DFT results

Q: What does PBE+D4 give for AgAl (space group No. 12) (+0.5% (100) biaxial strain)?
A: The mean atomic volume is 16.4 Å3/atom.
Experimentally, unstrained AgAl (R-3m) has a volume of 17.18 Å³/atom (diffraction).

Task: estimate the MACE-MPA-0 (machine-learned potential) result for Ru4GeSi3 (space group No. 146) (-1.5% [0001] uniaxial strain).
Answer: mean atomic volume 13.4 Å3/atom

Task: estimate the GGA-PBEsol result for Ni4PtCoFe2 (space group No. 47).
Answer: mean atomic volume 11.3 Å3/atom

Q: What does PET-OMat-S (machine-learned potential) give for In3Al4P3As4 (space group R3m) (-0.8% uniaxial strain along [0001])?
A: The mean atomic volume is 24.6 Å3/atom.

Q: What does MACE-MPA-0 (machine-learned potential) give for cubic double perovskite barium iron molybdate (at 1.5 GPa)?
A: The mean atomic volume is 13.7 Å3/atom.
Measurements on Ba2FeMoO6 (Fm-3m) at ambient pressure find a volume of 13.13 Å³/atom (diffraction).

Q: What does PET-OMat-S (machine-learned potential) give for Ni2PdSi6 (space group No. 139) (at 4.5 GPa)?
A: The mean atomic volume is 13.9 Å3/atom.

Task: estimate the PET-OMAD-S (machine-learned potential) result for Al2Ti4CN (space group No. 164) (-0.5% [1-100] uniaxial strain).
Answer: mean atomic volume 13.2 Å3/atom

Q: What does GGA-PBE give for 3C-gallium phosphide?
A: The mean atomic volume is 20.8 Å3/atom.
In the lab, it shows a volume of 20.24 Å³/atom (diffraction).

Q: What does GGA-PBE give for AlGa2P2As (space group No. 156)?
A: The mean atomic volume is 21.8 Å3/atom.

Task: estimate the GGA-PBEsol result for Ni3PtGeSi (space group No. 156).
Answer: mean atomic volume 12.5 Å3/atom

Task: estimate the GGA-PBEsol result for Sb (space group Pm-3m).
Answer: mean atomic volume 29.0 Å3/atom
When it is measured, the volume is 31.55 Å³/atom (diffraction).

Q: What does GGA-PBEsol give for tetragonal bilayer strontium ruthenate (-3.6% [001] uniaxial strain)?
A: The mean atomic volume is 12.7 Å3/atom.
As measured, unstrained Sr3Ru2O7 (I4/mmm) has a volume of 12.96 Å³/atom (diffraction).

Q: What does LDA give for Ni2AuSn (space group P4/mmm) (+3.6% biaxial strain in the (001) plane)?
A: The mean atomic volume is 14.1 Å3/atom.

Q: What does r²SCAN give for Zr2V3W4Mo (space group Cmm2) (+2% uniaxial strain along [010])?
A: The mean atomic volume is 16.2 Å3/atom.

Task: estimate the r²SCAN result for Zn2MgO3 (space group No. 44) (at 5 GPa).
Answer: mean atomic volume 11.5 Å3/atom

Task: estimate the MACE-MPA-0 (machine-learned potential) result for BaNiO3-type barium zirconium selenide.
Answer: mean atomic volume 29.5 Å3/atom